DFT results

| formula | symmetry | system | experiment | theory | remark | highest zone-center phonon frequency [cm-1] |
|---|---|---|---|---|---|---|
| orthorhombic SnSi3CGe3 | No. 25 | - | - | GFN1-xTB (tight binding) | without LO-TO splitting | 736 |
| MgZnO2 | R3m | +2.4% biaxial strain in the (0001) plane, other dimensions held | - | PBEsol | without LO-TO splitting | 511 |
| tetragonal Y2Ga2AlN5 | No. 119 | - | - | PET-OMAD-S (machine-learned potential) | without LO-TO splitting | 672 |
| rhombohedral ordered Cs0.75Rb1.25O | No. 160 | - | - | SevenNet-0 (machine-learned potential) | doubtful: it relaxed to a cell whose proportions differ from the given one's by over 8%; without LO-TO splitting | 255 |
| monoclinic AuCu3Ge4 | No. 10 | - | - | PET-OMAD-S (machine-learned potential) | without LO-TO splitting | 275 |
| NiAl2 | P-3m1 | - | - | EAM (force field) | doubtful: it relaxed to a cell whose proportions differ from the given one's by over 8%; without LO-TO splitting | 273 |
| orthorhombic CdHg2ZnTe4 | No. 25 | - | - | SevenNet-0 (machine-learned potential) | without LO-TO splitting | 154 |
| Hf3Si3N8 | P-6 | - | - | PET-OMat-S+D3(BJ) (machine-learned potential) | without LO-TO splitting | 958 |
| β-tridymite silica | - | - | SiO2 (rutile (stishovite), P42/mnm): highest zone-centre phonon = 967 cm⁻¹ (Raman scattering) | RPBE | without LO-TO splitting | 1199 |
| CaSrTi2O6 | P4/mmm | - | - | rigid-ion Morse (force field) | without LO-TO splitting | 798 |
| orthorhombic ordered Sn0.5Ge0.5 | No. 51 | - | - | PBE | without LO-TO splitting | 219 |
| trigonal BiNb2SbS4 | No. 164 | - | - | PET-OMAD-S (machine-learned potential) | without LO-TO splitting | 411 |
| B20 CoSi | P213 | +3.6% biaxial strain in the (001) plane, other dimensions held | unstrained CoSi (B20 cubic, P213): highest zone-centre phonon = 423.4 cm⁻¹ (single crystal, 40 K, inelastic neutron scattering) | MACE-MPA-0 (machine-learned potential) | without LO-TO splitting | 369 |
| Ga2AlAs3 | P3m1 | +0.8% biaxial strain in the (0001) plane | - | PBEsol | without LO-TO splitting | 360 |
| trigonal ordered InP0.5As0.5 | No. 156 | - | - | PET-OMat-S (machine-learned potential) | without LO-TO splitting | 286 |
| In2AsSb | P-4m2 | on the lattice of In2PSb | - | vdW-DF-cx | without LO-TO splitting | 217 |
| orthorhombic PdNiSi2 | No. 31 | - | - | SevenNet-0 (machine-learned potential) | doubtful: it relaxed to a cell whose proportions differ from the given one's by over 8%; without LO-TO splitting | 372 |
| GeGa2Te4 | R-3m | on the lattice of GeSb2Te4 | - | rVV10 | without LO-TO splitting | 150 |
| Cu2AuAl | Fm-3m | at 7.5 GPa | - | PBE | without LO-TO splitting | 249 |
| hexagonal BaSb2 | No. 191 | - | - | TPSS | without LO-TO splitting | 98 |
| trigonal YSc2N3 | No. 164 | +1.6% uniaxial strain along [1-100], other dimensions held | - | PET-OMAD-S+D3(BJ) (machine-learned potential) | without LO-TO splitting | 638 |
| LaLuO3 | P3m1 | -1.2% biaxial strain in the (0001) plane | - | PBE | without LO-TO splitting | 510 |
| rock-salt titanium carbide | No. 225 | +1.5% biaxial strain in the (001) plane | - | PBE | without LO-TO splitting | 527 |
| WS2 | P63/mmc | +1.2% biaxial strain in the (0001) plane | WS2 (P63/mmc): highest zone-centre phonon = 438 cm⁻¹ (at 300 K, by infrared reflectance, on a pressed pellet) | PBE+D3(BJ) | without LO-TO splitting | 433 |